Computed values

According to DFT (PBEsol), Au4 Pt1 Rh4 (No. 139) has an elastic constant C33 of 283.8 GPa, an elastic constant C44 of 83.15 GPa, a highest zone-centre vibration of the computed cell of 190.9 cm⁻¹, a largest spin moment on one atom of 0.526 μB, an energy of mixing from Pt5Au4 and Rh5Au4 in the I4/mmm structure of 2.332 meV/atom and a Poisson's ratio (Hill average) of 0.364.
At the HSE06 hybrid DFT level, Cu1 Ni2 Ti1 (No. 139) shows a calculated band gap of 0.00 eV.
At the DFT (PBEsol) level, As1 Be1 Li1 (No. 129) (-1.5% biaxial strain in the (100) plane) shows a lowest optical phonon at the zone centre (negative if imaginary) of 112.3 cm⁻¹, a mean lattice thermal conductivity at 300 K of 12.30 W/(m K), a lattice thermal conductivity across the c axis at 300 K of 14.81 W/(m K), a lattice thermal conductivity along the c axis at 300 K of 7.290 W/(m K) and a mean lattice thermal conductivity at 300 K with a single isotope of each element of 12.33 W/(m K).
At the HSE06 hybrid DFT level, SnSi3Ge4 (P3m1) (at 0.5 GPa) shows a volume of 23.0 Å³ per atom.
According to PET-OMat-S+D3(BJ) (machine-learned potential), rhombohedral Bi2Te3 (R-3m) (-3.6% uniaxial strain along [1-100]) (remark: without LO-TO splitting) has a top optical phonon of 146 cm⁻¹. In experiments on unstrained Bi2Te3 (R-3m), the highest zone-centre phonon is 134 cm⁻¹ (single crystal, 298 K, A1g Raman mode, bulk, Raman spectroscopy).
At the r2SCAN meta-GGA level, SnGeSeTe (R3m) (at 1 GPa) (remark: without LO-TO splitting) shows a top optical phonon of 178 cm⁻¹.
According to MACE-MPA-0 (machine-learned potential), Ba3 O9 Pb1 Zr2 (No. 164) has a lowest optical phonon at the zone centre (negative if imaginary) of -49.91 cm⁻¹.
At the DFT-LDA level, Al1 Cu1 Se4 Si1 (No. 82) shows a calculated band gap of 1.77 eV.
According to PET-OMat-S (machine-learned potential), Cu2 Ge1 Hg1 S2 Te2 (No. 42) (-1.6% biaxial strain in the (010) plane) has a volume of 24.3 Å³ per atom.
At the PET-OMat-S (machine-learned potential) level, low-pressure magnesium boronitride (-3% biaxial strain in the (0001) plane) shows a volume of 12.1 Å³ per atom. In the lab, unstrained Mg3BN3 (P63/mmc) shows a volume of 12.46 Å³/atom (diffraction).
At the DFT (PBEsol) level, Ba2 Ca1 O4 Zn1 (No. 65) shows a mean electron mass of 0.33 electron masses.
According to HSEsol, K3 Na1 Te2 (No. 115) has a calculated smallest direct gap of 2.765 eV.
At the r2SCAN meta-GGA level, Cs3RbNa2As2 (P3m1) shows an energy of formation of -0.47 eV per atom.
According to r2SCAN meta-GGA, As1 Ba1 Mg2 P3 Sr3 (No. 8) has a density of 3.602 g/cm³, a mean distance to the nearest neighbour of 2.807 Å, a lattice constant a of 16.39 Å, a lattice constant b of 4.374 Å, a lattice constant c of 7.931 Å and a β of the conventional cell of 90.50 °.
At the r2SCAN meta-GGA level, Al2 Ca1 O6 Ti1 (No. 148) (remark: doubtful) shows a lattice thermal conductivity along the c axis at 300 K of 4.677 W/(m K).
According to DFT-LDA, C1 Mg1 Sc1 Zr2 (No. 123) has an energy of formation of -0.38 eV per atom.